First-principles data

BaGeAs$_{2}$O$_{8}$ (C2/m, #12), -0.5% biaxial strain in the (001) plane | SCAN | calculated smallest direct gap 3.882 eV
cubic cesium potassium antimonide, -2% biaxial strain in the (001) plane | DFT-HSE06 | calculated smallest direct gap 1.651 eV; vs experiment: CsK2Sb (cubic, Fm-3m): band gap = 1.0 eV (p-type photocathode)
CaTl$_{2}$I$_{4}$ (C2/m, #12), -3.6% uniaxial strain along [010] | rMGGAC | calculated smallest direct gap 3.463 eV
Pb$_{2}$MgSnS$_{4}$ (P2/m, #10), on the lattice of Pb2MgSnSe4 | DFT-r2SCAN | calculated smallest direct gap 0.488 eV
tungsten diselenide (P6$_{3}$mc, #186) | HISS | calculated smallest direct gap 2.043 eV; vs experiment: WSe2 (P63/mmc): smallest direct gap = 1.62 eV (spectroscopic ellipsometry)
Tl$_{2}$Ga$_{2}$S$_{3}$Te (P3m1, #156), at 1.5 GPa | DFT-r2SCAN | calculated smallest direct gap 0.363 eV
RbHgScF$_{6}$ (P312, #149), +2.4% uniaxial strain along [11-20], other dimensions held | DFT-HSE06 | calculated smallest direct gap 5.369 eV
HgMg$_{3}$Te$_{4}$ (Amm2, #38), +2% uniaxial strain along [001], other dimensions held | DFT-PBEsol | calculated smallest direct gap 0.854 eV
wurtzite magnesium telluride | HLE16 | calculated smallest direct gap 3.410 eV; vs experiment: band gap = 3.49 eV (β, wurtzite, direct)
zinc telluride (F$\bar{4}$3m, #216), +1.5% shear strain between [001] and [110] | DD-r2SCANH | calculated smallest direct gap 2.444 eV; vs experiment: unstrained ZnTe (F-43m): band gap = 2.26 eV (298 K)
ZnAlGaSe3Te (P1) | DFT-HSE06 | calculated smallest direct gap 2.572 eV
Pb$_{5}$SSe$_{2}$Te$_{2}$ (R$\bar{3}$m, #166) | TASK | calculated smallest direct gap 1.341 eV
CsRbLi2Te2 (P4mm) | PBE0 | calculated smallest direct gap 3.693 eV
LN-type zinc metatitanate, +0.8% uniaxial strain along [1-100] | DFT-r2SCAN | calculated smallest direct gap 3.304 eV; vs experiment: unstrained ZnTiO3 (R-3): band gap = 3.1 eV
Ca2AuP (Fm-3m) | B1WC | calculated smallest direct gap 0.834 eV
Cd4ZnSTe4 (R3m) | ωB97X (remark: doubtful: the k-mesh, or the interpolation on it, may be too coarse) | calculated smallest direct gap 7.006 eV
zinc selenide (P3m1, #156) | DD-RSH-CAM | calculated smallest direct gap 3.032 eV; vs experiment: ZnSe (F-43m): band gap = 2.6 eV (300 K)
Mg5HgO6 (P-3m1) | DFT-r2SCAN | calculated smallest direct gap 1.801 eV
CaHOF (R3m) | DFT-r2SCAN | calculated smallest direct gap 5.564 eV
SrMgBr$_{2}$ (R$\bar{3}$m, #166) | DFT-PBEsol | calculated smallest direct gap 0.891 eV
AgMn$_{2}$InTe$_{4}$ (I$\bar{4}$2m, #121), -0.75% biaxial strain in the (001) plane | DFT-HSE06 | calculated smallest direct gap 2.079 eV | largest local spin magnetic moment μ$_{spin}$ 4.602 Bohr magnetons | energy relative to the unstrained structure 0.440 meV atom⁻¹ | mean biaxial stress (tension positive) -0.291 GPa
silver thiogallate (Cc, #9) | DFT-PBEsol (remark: doubtful: it relaxed to a cell whose proportions differ from the given one's by over 8%) | calculated smallest direct gap 0.953 eV; vs experiment: AgGaS2 (I-42d): band gap = 2.7 eV (77 K, photoluminescence excitation)
CaBi2O4 (R-3m) | DD-r2SCANH | calculated smallest direct gap 4.174 eV
GaBi3Se3Te3 (Pm) | DFT-HSE06 | calculated smallest direct gap 1.015 eV
GaAlAsSb (Pmm2, #25), -1.5% biaxial strain in the (001) plane, other dimensions held | DFT-r2SCAN | calculated smallest direct gap 0.729 eV
ZnAlAsSe (R3m, #160) | B3LYP | calculated smallest direct gap 2.793 eV
ZrAs$_{2}$O$_{6}$F$_{2}$ (P$\bar{3}$m1, #164), at 8 GPa | evGW@r2SCAN | calculated smallest direct gap 7.316 eV
monoclinic zirconium dioxide (P2$_{1}$/c, #14), -2.4% uniaxial strain along [010] | GW (G0W0 from HSE06) | calculated smallest direct gap 5.918 eV; vs experiment: unstrained ZrO2 (monoclinic, P21/c): smallest direct gap = 5.3 eV (electron energy loss spectroscopy)
Al$_{2}$CTe (I$\bar{4}$2d, #122) | rMGGAC | calculated smallest direct gap 1.393 eV
RbH$_{2}$PO$_{3}$S (Cm, #8) | DFT-HSE06 | calculated smallest direct gap 5.922 eV
SnGeS$_{3}$ (R$\bar{3}$, #148) | TASK | calculated smallest direct gap 0.889 eV; vs experiment: SnGeS3 (P21/c): band gap = 2.23 eV
zincblende beryllium sulfide, +1% biaxial strain in the (111) plane | DFT-HSE06 | calculated smallest direct gap 6.707 eV